First-principles data

| Compound | Space group | experimental value | Functional | Volume per atom [Å³ per atom] |
|---|---|---|---|---|
| ordered Sr0.5Ca0.5HgSn | P3m1 | - | r2SCAN meta-GGA | 28 |
| zincblende BP | - | volume = 11.68 Å³/atom (diffraction) | SevenNet-0 (machine-learned potential) | 12 |
| Au3ZnGa2 | P4/mmm | - | DFT (PBEsol) | 16 |
| Ba3Zn3SbAs2H3 | R3 | - | r2SCAN meta-GGA | 22 |